How well do first-principles methods describe KSmGeSe4 (P21)?

### Volume
| source | value | notes |
|---|---|---|
| DFT (PBE) | 30.49 Å³/atom | calculated |
| r²SCAN+rVV10 | 28.52 Å³/atom | calculated |
| r2SCAN meta-GGA | 29.52 Å³/atom | calculated |
| experiment | 28.80 Å³/atom | 298 K, diffraction |